formula	space group	system	theory	remark	result	measured
TaN	P63/mmc	-	DFT-PBEsol	-	DOS within ~0.2 eV of E$_F$ 0.233 states/eV per atom; average Fermi velocity 5.420 10⁵ m/s	-
Ta2NbSi6	C222	+1.5% biaxial strain in the (001) plane	DFT (LDA)	-	DOS within ~0.2 eV of E$_F$ 0.351 states/eV per atom	-
CoAuInBi	Pmn2$_1$	+1.5% shear strain between [001] and [010]	DFT-PBEsol	-	DOS within ~0.2 eV of E$_F$ 0.613 states/eV per atom; E(ε) − E(0) 0.443 meV/atom; shear stress τ 0.484 GPa	-
ordered Si$_{1.5}$Ge$_{0.5}$Pb	F222	-	DFT-r2SCAN	-	DOS within ~0.2 eV of E$_F$ 0.445 states/eV per atom	-
hexagonal VReS2Te2	P-6m2	-	vdW-DF-C09	-	DOS within ~0.2 eV of E$_F$ 0.662 states/eV per atom; DOS spin polarization near E$_F$ -10.20 %; max. atomic spin moment m$_s$ 0.715 μ_B	-
hcp Sc	P63/mmc	at 1.5 GPa	DFT-PBE	-	DOS within ~0.2 eV of E$_F$ 1.950 states/eV per atom; average Fermi velocity 2.392 10⁵ m/s; direction-averaged Drude plasma frequency 3.870 eV; unscreened plasma energy in the basal plane 3.164 eV; c-axis Drude plasma frequency 4.990 eV; direction-averaged ρλ 8.845 10⁻¹⁶ Ω m²	-
L12 PdCu$_3$	-	-	DFT-PBE	-	DOS within ~0.2 eV of E$_F$ 0.369 states/eV per atom; Voigt–Reuss–Hill shear modulus 48.15 GPa; isotropic Young's modulus in the Voigt–Reuss–Hill (VRH) scheme 130.2 GPa; elastic stiffness constant C$_{11}$ 184.9 GPa; elastic stiffness constant C$_{12}$ 128.3 GPa; elastic stiffness constant C$_{44}$ 68.74 GPa	-
SnPb	Fm$\bar{3}$m	-	LAK	-	DOS within ~0.2 eV of E$_F$ 0.651 states/eV per atom	-
GaB$_2$N$_2$As	P3m1	at 10 GPa	DFT-r2SCAN	-	DOS within ~0.2 eV of E$_F$ 0.018 states/eV per atom	-
AgC$_6$	P6/mmm	-	DFT-PBE	-	DOS within ~0.2 eV of E$_F$ 0.133 states/eV per atom	-
FeBrCl	P4/nmm	-	optB86b-vdW	doubtful: the result may have an error that comes from the set-up or the analysis	DOS within ~0.2 eV of E$_F$ 1.799 states/eV per atom; DOS spin polarization near E$_F$ -97.97 %	-
tetragonal Sr2HfNbO6	P4/mmm	-	DFT-r2SCAN	-	DOS within ~0.2 eV of E$_F$ 0.247 states/eV per atom	-
PtMg$_2$	Fm$\bar{3}$m	-	SCAN	-	DOS within ~0.2 eV of E$_F$ 0.275 states/eV per atom; average Fermi velocity 9.972 10⁵ m/s	-
Ir$_3$Ga	Pm$\bar{3}$m	-	MS2	-	DOS within ~0.2 eV of E$_F$ 1.122 states/eV per atom; average Fermi velocity 3.031 10⁵ m/s	-
NiS	R3m	on the lattice of NiSe	optB86b-vdW	-	DOS within ~0.2 eV of E$_F$ 0.662 states/eV per atom	-
wüstite (FeO)	-	+3.38% shear strain between [110] and [001]	DFT-PBE	-	DOS within ~0.2 eV of E$_F$ 0.663 states/eV per atom; average Fermi velocity 3.018 10⁵ m/s; DOS spin polarization near E$_F$ -99.53 %; max. atomic spin moment m$_s$ 3.462 μ_B; E(ε) − E(0) 1.114 meV/atom; shear stress τ 1.100 GPa	FeO (Fm-3m): ordered moment 4.03 μB (for Fe, for the composition Fe₀.₉₉O, at 8 K, by neutron diffraction, on a powder)